WC gives Nb3V3Sn2 (space group R32) (biaxially strained by +0.8% in the (0001) plane) an atomic volume of 16.9 Å³/atom.

PBE predicts that MgTiO3 (space group I4/mcm) (pressure: 2 GPa) has an atomic volume of 10.5 Å³/atom. Experiment gives MgTiO3 (R-3) at ambient pressure a volume of 10.25 Å³/atom (diffraction).

PET-MAD-S 1.6 (machine-learned potential) predicts that KLuS2 (space group R-3m) has an atomic volume of 24.5 Å³/atom. In experiments on KLuS2 (R-3m), the volume is 24.61 Å³/atom (301 K, diffraction).

PBEsol gives MgLaScO4 (space group I4mm) an atomic volume of 12.1 Å³/atom.

PBEsol gives TiVO4 (space group Pmn21) an atomic volume of 10.9 Å³/atom.

PBEsol predicts that hexagonal RbMgF3 (space group P63/mmc) has an atomic volume of 14.0 Å³/atom.

PBE+D4 predicts that B32 NaTl (biaxially strained by +2% in the (110) plane) has an atomic volume of 28.2 Å³/atom. Experimentally, unstrained NaTl (Fd-3m) has a volume of 26.19 Å³/atom (diffraction).

GFN1-xTB (tight binding) gives ordered Ga0.5Al0.5As (space group P2/m) an atomic volume of 24.4 Å³/atom.

SCAN gives AlBSb2 (space group R3m) an atomic volume of 23.7 Å³/atom.

PBE+D3(BJ) predicts that Mo3ReS8 (space group P-6m2) (pressure: 1 GPa) has an atomic volume of 16.8 Å³/atom.

PBEsol gives Y6ScInN8 (space group R-3m) (biaxially strained by -3% in the (10-10) plane) an atomic volume of 13.1 Å³/atom.

r2SCAN gives SiO2 (space group Imma) (biaxially strained by -0.8% in the (100) plane) an atomic volume of 18.3 Å³/atom. Experiment gives unstrained SiO2 (P3221) a volume of 13.03 Å³/atom (diffraction).

MACE-MPA-0+D3(BJ) (machine-learned potential) gives CsBSe3 (space group P21/c) (uniaxial strain ∥ [010]: -3%) an atomic volume of 28.1 Å³/atom. Measurements on unstrained CsBSe3 (P21/c) find a volume of 28.56 Å³/atom (diffraction).

PBEsol gives PbAl2Te4 (space group I422) an atomic volume of 30.9 Å³/atom.

r2SCAN gives ZrTa (space group Pm-3m) an atomic volume of 20.2 Å³/atom.

CHGNet 0.3.0 (machine-learned potential) predicts that Ag6AlBi (space group Pmm2) (+1.5% uniaxial strain along [010]) has an atomic volume of 19.5 Å³/atom.

r2SCAN predicts that TiNbAl6 (space group Cmmm) has an atomic volume of 15.7 Å³/atom.

PBEsol predicts that Zr3C (space group P6322) has an atomic volume of 18.5 Å³/atom.

PET-OMat-S (machine-learned potential) gives hexagonal La2O3 (space group P-3m1) (-0.75% biaxial strain in the (10-10) plane) an atomic volume of 16.5 Å³/atom. Measurements on unstrained La2O3 (Ia-3) find a volume of 18.62 Å³/atom (diffraction).

revPBE gives LaAlO3 (space group P3m1) (remark: doubtful: it relaxed to a cell whose proportions differ from the given one's by over 8%) an atomic volume of 14.5 Å³/atom. When LaAlO3 (Pm-3m) is measured, the volume is 11.11 Å³/atom (diffraction).

SevenNet-l3i5 (machine-learned potential) gives Mg3Ag4In (space group R-3m) an atomic volume of 19.0 Å³/atom.

PET-MAD-S 1.6 (machine-learned potential) predicts that Sc2AgSiN4 (space group P-6m2) has an atomic volume of 12.4 Å³/atom.

PBEsol gives Ir2Ni2SiGe3 (space group Pm) (biaxially strained by +3% in the (001) plane) an atomic volume of 14.4 Å³/atom.

PBEsol predicts that Ba3Sc2O6 (space group I4/mmm) has an atomic volume of 16.4 Å³/atom.